Simulation summary

hexagonal CuAl [P6̄m2] by r2SCAN => electronic density of states near the Fermi level (within about 0.2 eV) 0.216 states/eV per atom, average Fermi velocity 8.530 10⁵ m/s
NiAg3 [Pm-3m] by PBEsol (remark: doubtful) => electronic density of states near the Fermi level (within about 0.2 eV) 0.565 states/eV per atom
cubic NdFeO₃ [Pm3̄m], under 5 GPa pressure by PBE (remark: not the ground state) => electronic density of states near the Fermi level (within about 0.2 eV) 2.326 states/eV per atom, electron spin polarization in an energy window around EF 43.82 %, largest single-site spin moment (m_max) 3.049 μ_B; vs observed: NdFeO3 (Pnma) at ambient pressure: ordered moment = 4.57 μB (for Fe, 43 K, neutron powder diffraction)
In2NP [P3m1] by LAK => electronic density of states near the Fermi level (within about 0.2 eV) 0.075 states/eV per atom